ScAlO3 (scandium aluminate) (space group R32, no. 155) by LDA → volume per atom 10 Å³ per atom [measured: ScAlO3 (Pnma): volume 9.30 Å³/atom (293 K, diffraction)]
Lu2CoGa8 (space group P4/mmm) by r2SCAN → volume per atom 17 Å³ per atom